Within WC, the (010) surface of Cu2InAlO4 in C2/m (6.2 Å film) is found to have an ionization energy of 4.9 eV.

A (112̄0)-oriented surface of MgO₂Zn in No. 156 (9.8 Å slab) was studied in PBE+D3, where its ionization energy equals 5.7 eV.

Within HSE06@PBE, a (112̄0)-oriented surface of GaLiS₂ in No. 160 (3.6 Å slab) is found to have an ionization energy of 7.3 eV.

A neutral Te monovacancy (site 1 of 3) in a sheet of Sb₄SeTe₅ (20 atoms/cell) was studied in HSE06@PBE (remark: doubtful), where its ionization energy equals 4.7 eV.

A (112̄0)-oriented surface of CdHgTe₂ in No. 156 (6.9 Å slab) was studied in PBEsol, where its ionization energy equals 5.3 eV.

Within PBE, a (110)-oriented surface of zinc blende SiSn (6.4 Å film with H-terminated surfaces) is found to have an ionization energy of 4.7 eV.

A (100)-oriented surface of AlInN₂ in No. 33 (8.6 Å slab) was studied in LAK, where its ionization energy equals 5.4 eV.

A (110)-oriented surface of chalcopyrite Sb₂SnZn (8.8 Å slab) was studied in AM05, where its ionization energy equals 4.4 eV.

Within PBE+D3(BJ), a 2D sheet of BiSbSeTe₂ in No. 160 (1 ML) (remark: doubtful) is found to have an ionization energy of 5.2 eV.

In experiments on CdSe (P63mc), the ionisation energy is 6.65 eV. A (101̄0)-oriented surface of wurtzite CdSe in No. 186 (11.2 Å slab) was studied in PBE+D3(BJ), where its ionization energy equals 5.7 eV.

Within HSE06+D3(BJ), the (11-20) surface of InGaAl2P4 in R3m (3.9 Å film) is found to have an ionization energy of 6.3 eV.

A (100)-oriented surface of S₂SeZn₃ in No. 44 (7.6 Å slab) was studied in PBEsol, where its ionization energy equals 6.0 eV.

Within PBEsol, a (100)-oriented surface of Al₂BaTe₄ in No. 97 (8.5 Å slab) is found to have an ionization energy of 5.5 eV.

A 2D sheet of BiSbTe₃ in No. 12 (1 ML) was studied in PBE+D3(BJ), where its ionization energy equals 5.1 eV.

A (100) slab of BaClH (roughly 9 Å in thickness, outermost Ba sites occupied by Ca) was studied in LAK, where its ionization energy equals 6.3 eV.

Measurements on GaSb (F-43m) find an ionisation energy of 4.8 eV (photoemission threshold). The (10-10) surface of wurtzite GaSb in P63mc (15.2 Å film) was studied in HSE06, where its ionization energy equals 4.8 eV.

The (100) surface of GeSe2 in Fdd2 (9.8 Å film) was studied in HSE06@PBE, where its ionization energy equals 6.0 eV.

Within PBEsol, a (100)-oriented surface of θ-Al₂O₃ (17.4 Å slab) is found to have an ionization energy of 6.9 eV.

Within PBE+D2, a (100)-oriented surface of NNaO₂ in No. 44 (5.3 Å slab) is found to have an ionization energy of 5.2 eV.

Within PBE, a (110) slab of F₂Sr (roughly 8 Å in thickness, outermost Sr sites occupied by Pb) is found to have an ionization energy of 6.1 eV.

A (112̄0)-oriented surface of LaLuO₃ in No. 156 (5.6 Å slab) was studied in HSE06@PBE, where its ionization energy equals 5.4 eV.

A (112̄0)-oriented surface of C₄Cs₄CuRh in No. 164 (8.4 Å slab) was studied in PBEsol, where its ionization energy equals 2.0 eV.

As measured, ClK (Fm-3m) has an ionisation energy of 8.6 eV (slow-electron absorption). A (110)-oriented surface of ClK (11.3 Å slab) was studied in PBE, where its ionization energy equals 5.8 eV.

The (110) surface of rock-salt SrSe in Fm-3m (13.2 Å film) was studied in r2SCAN, where its ionization energy equals 4.3 eV.

Within PBE+D3, a (010)-oriented surface of GeLi₄S₆Si in No. 8 (11.8 Å slab) is found to have an ionization energy of 6.0 eV.

A 2D sheet of BiSbSe₂Te in No. 160 (3L) was studied in optB86b-vdW, where its ionization energy equals 5.4 eV.

Within LAK, a 2D sheet of MoO₆W in No. 6 (1 ML) (remark: doubtful) is found to have an ionization energy of 8.5 eV.

A 2D sheet of MoS₈W₃ was studied in PBEsol, where its ionization energy equals 5.8 eV.

Within PBE, Al at the B position in a sheet of BN (on 1 of 16 sublattice sites) (remark: doubtful) is found to have an ionization energy of 5.8 eV.

Within HSE06, the (11-20) surface of MgCdSe2 in R3m (4.3 Å film) is found to have an ionization energy of 6.7 eV.

Measurements on GeSe (orthorhombic (GeS-type, Pnma)) find an ionisation energy of 5.47 eV (photoemission). A 2D sheet of orthorhombic GeSe (2L) was studied in PBE0@PBE, where its ionization energy equals 5.1 eV.

When the (110) surface of InP (F-43m) is measured, the ionisation energy is 5.69 eV (zincblende, (110) face, 300 K, photoemission). Within PBEsol+D3(BJ), the (110) surface of zinc-blende InP in F-43m (4.2 Å film) is found to have an ionization energy of 5.5 eV.